K2Sb(SO4)F3 (P212121): calculated and measured properties

Volume: calculated: r²SCAN 16.33 Å³/atom | experiment: 16.38 Å³/atom (diffraction)